Simulation summary

r²SCAN predicts that tetragonal KBe₄SiAs₂ (No. 123) has a computed band-gap energy of 0.00 eV.
HSE predicts that cubic Na₂TlBi (No. 225) has a computed band-gap energy of 0.31 eV.
r2SCAN+rVV10 predicts that hexagonal Sr₃Ni₇Si₄ (No. 194) has a computed band-gap energy of 0.00 eV.
DD-r2SCANH with spin-orbit coupling predicts that cubic Sr₃BiN (No. 221) has a computed band-gap energy of 0.81 eV. In the lab, Sr3BiN (Pm-3m) shows an optical gap of 0.89 eV (at an unstated temperature, by diffuse reflectance, on a powder).
HSE gives cubic LiBiSe₂ (No. 227) a computed band-gap energy of 2.07 eV.
r²SCAN predicts that hexagonal ScNbB₄ (No. 191) has a computed band-gap energy of 0.00 eV.
HSE predicts that Li2GeI4 (Imma) has a computed band-gap energy of 2.86 eV.
HSE predicts that tetragonal RbTlBr₂ (No. 123) has a computed band-gap energy of 2.71 eV.